Crystal	Symmetry	Case	Method	Remark	Computed smallest direct gap [eV]	expt.
ZnO	F-43m	-	GW (G0W0@PBE)	-	1.893	band gap 3.27 eV (zinc blende)
Y2CsCAs	P4mm	-1% biaxial strain parallel to (001)	HSE06@PBE	-	1.349	-
Mn2BaAs2	I4/mmm	(110) biaxial strain, ε_∥ = +3%, ε_⊥ = 0	PBEsol	doubtful: the gap is so narrow that the bands may be crossed or inverted	0.151	-
GaInP2	Cm	-	PBE0@PBE	-	2.434	GaInP2 (alloy, F-43m): band gap 1.9 eV (295 K)
BaZrO2Se	P4/mmm	at 5 GPa	HSE06@PBE	-	3.227	-
HfSSe	-	sheet, biaxial strain ε_∥ = +0.8%	HSE06@PBE	-	1.800	-
CdI2-type SnSe2	-	-	GW (G0W0@PBE)	-	1.334	smallest direct gap 1.62 eV (optical measurement)
CuF2	Pbca	-	r2SCAN+D3(BJ)	-	1.770	-